According to PET-OMat-S (machine-learned potential), tetragonal Cu2Co3Ni3 [P-4m2, no. 115] (remark: without LO-TO splitting) has a highest Γ-point phonon frequency of 270 cm-1.
According to SevenNet-0 (machine-learned potential), Al2AsSb [R3m] (remark: without LO-TO splitting) has a highest Γ-point phonon frequency of 313 cm-1.
At the r2SCAN level, orthorhombic GaAl2AsSb2 [Imm2, no. 44] (P = 6 GPa) (remark: without LO-TO splitting) shows a highest Γ-point phonon frequency of 392 cm-1.
According to PBEsol, orthorhombic CdHgZnTe3 [Imm2, no. 44] (remark: without LO-TO splitting) has a highest Γ-point phonon frequency of 172 cm-1.
At the SevenNet-l3i5 (machine-learned potential) level, monoclinic CuSnZn2O4 [C2/m, no. 12] (remark: without LO-TO splitting) shows a highest Γ-point phonon frequency of 589 cm-1.
According to PBEsol, a 2D sheet of Hf2ZrS2Se4 (+2.25% in-plane uniaxial strain perpendicular to the shortest lattice vector, other dimensions fixed) (remark: without LO-TO splitting) has a highest Γ-point phonon frequency of 295 cm-1.
According to PBEsol, cubic CaPb3 [Pm-3m, no. 221] (remark: without LO-TO splitting) has a highest Γ-point phonon frequency of 154 cm-1.
According to LDA, rock-salt tantalum monocarbide (remark: without LO-TO splitting) has a highest Γ-point phonon frequency of 575 cm-1.
At the MACE-MPA-0 (machine-learned potential) level, tetragonal NaGa2 [I4/mmm, no. 139] (remark: doubtful: it relaxed to a cell whose proportions differ from the given one's by over 8%; without LO-TO splitting) shows a highest Γ-point phonon frequency of 158 cm-1.
According to PBEsol, orthorhombic MgPb [Pmma, no. 51] (remark: without LO-TO splitting) has a highest Γ-point phonon frequency of 168 cm-1.
According to PBE, cubic Cs3YbF6 [Fm-3m, no. 225] (remark: without LO-TO splitting) has a highest Γ-point phonon frequency of 455 cm-1.
According to PBEsol, Ag3SBr [R32] (remark: without LO-TO splitting) has a highest Γ-point phonon frequency of 291 cm-1.
At the PBE level, trigonal In3SbAs2 [P3m1, no. 156] (remark: without LO-TO splitting) shows a highest Γ-point phonon frequency of 201 cm-1.
At the PBE+D3(BJ) level, monoclinic InAlS3 [Cm, no. 8] (-1% uniaxial deformation along [010]) (remark: without LO-TO splitting) shows a highest Γ-point phonon frequency of 417 cm-1.
At the r2SCAN+rVV10 level, rhombohedral La2PbHfO6 [R-3, no. 148] (remark: without LO-TO splitting) shows a highest Γ-point phonon frequency of 668 cm-1.
At the Stillinger-Weber (force field) level, a 2D sheet of WSeTe (ε_biax = +2.4% in plane) (remark: without LO-TO splitting) shows a highest Γ-point phonon frequency of 344 cm-1.
According to MACE-MPA-0 (machine-learned potential), tetragonal Cs2BrI [P4/mmm, no. 123] (remark: without LO-TO splitting) has a highest Γ-point phonon frequency of 83 cm-1.
According to PBE, tetragonal TlRbH2 [P4/mmm, no. 123] (remark: without LO-TO splitting) has a highest Γ-point phonon frequency of 683 cm-1.
At the SevenNet-0+D3(BJ) (machine-learned potential) level, rhombohedral ScGaAlInO6 [R3, no. 146] (remark: without LO-TO splitting) shows a highest Γ-point phonon frequency of 656 cm-1.
According to PET-OMAD-S (machine-learned potential), orthorhombic In2B3P5 [Imm2, no. 44] (remark: without LO-TO splitting) has a highest Γ-point phonon frequency of 686 cm-1.
According to SevenNet-0 (machine-learned potential), tetragonal BaZrS2F2 [P4mm, no. 99] (remark: without LO-TO splitting) has a highest Γ-point phonon frequency of 397 cm-1.
According to PBEsol, α-tungstic oxide [P4/nmm, no. 129] (remark: without LO-TO splitting) has a highest Γ-point phonon frequency of 1035 cm-1.
According to PBEsol, fluorite-type cobalt disilicide (remark: without LO-TO splitting) has a highest Γ-point phonon frequency of 345 cm-1.
At the PBEsol level, 4H-copper [P6_3/mmc, no. 194] (remark: without LO-TO splitting) shows a highest Γ-point phonon frequency of 269 cm-1.
At the r2SCAN level, cubic Sr2FeH6 [Fm-3m, no. 225] (remark: without LO-TO splitting) shows a highest Γ-point phonon frequency of 1657 cm-1.
At the rigid-ion Morse (force field) level, trigonal Mg2ZnO3 [P-3m1, no. 164] (-3% uniaxial deformation along [0001]) (remark: without LO-TO splitting) shows a highest Γ-point phonon frequency of 729 cm-1.
According to GFN1-xTB (tight binding), SnGe [F-43m] (at 2 GPa) (remark: without LO-TO splitting) has a highest Γ-point phonon frequency of 240 cm-1.
At the rev-vdW-DF2 level, BAs [P63/mmc] (+3% biaxial strain in the (0001) plane, other dimensions held) (remark: without LO-TO splitting) shows a highest Γ-point phonon frequency of 721 cm-1. In experiments on unstrained BAs (zinc blende, F-43m), the highest zone-centre phonon is 697.7 cm⁻¹ (single crystal, Raman spectroscopy).
At the SevenNet-l3i5 (machine-learned potential) level, tetragonal calcium ruthenium trioxide [I4/mcm, no. 140] (remark: without LO-TO splitting) shows a highest Γ-point phonon frequency of 583 cm-1.
According to GFN1-xTB (tight binding), orthorhombic InGa2N3 [C222, no. 21] (remark: without LO-TO splitting) has a highest Γ-point phonon frequency of 484 cm-1.
According to PET-OMat-S (machine-learned potential), monoclinic MgTi2P2Cl2 [Cm, no. 8] (remark: without LO-TO splitting) has a highest Γ-point phonon frequency of 364 cm-1.
At the PBEsol level, trigonal InAlN2 [P3m1, no. 156] (P = 10 GPa) (remark: without LO-TO splitting) shows a highest Γ-point phonon frequency of 764 cm-1.